* VRhPtZn (space group I-4m2, no. 119): SevenNet-0 (machine-learned potential) highest zone-centre vibration of the computed cell 235.7 cm⁻¹
* Sc2InN3 (space group Pmmm, no. 47): LDA formation energy -1.50 eV/atom
* α-SnS (space group Pnma), -0.75% uniaxial strain along [010]: r2SCAN energy relative to the unstrained cell 0.211 meV/atom, uniaxial stress, positive in tension -0.339 GPa
* CuNiSb (space group F-43m, no. 216): MACE-MPA-0 (machine-learned potential) longitudinal speed of sound in a polycrystal 4.013 km/s, transverse speed of sound in a polycrystal 1.847 km/s, elastic Debye temperature 243.0 K
* Al3BN2P2 (space group Cm, no. 8), at the lattice parameters of Al3BN2As2: PBEsol (remark: without LO-TO splitting) highest zone-center phonon frequency 733 cm-1
* CO2 (carbon dioxide) (space group R-3m, no. 166), 6 GPa: rVV10 volume 10.9 Å³/atom; vs lab value: CO2 (Pa-3) at ambient pressure: volume = 14.82 Å³/atom (150 K, diffraction)
* epsilon-indium monoselenide (space group P-6m2, no. 187), uniaxial strain ∥ [0001]: -1%: HSE06+D3 volume 29.8 Å³/atom
* Be4CdTe5 (space group I-4m2, no. 119), +1.6% strain along [001], no Poisson relaxation: r2SCAN+rVV10 theoretical smallest direct gap 2.156 eV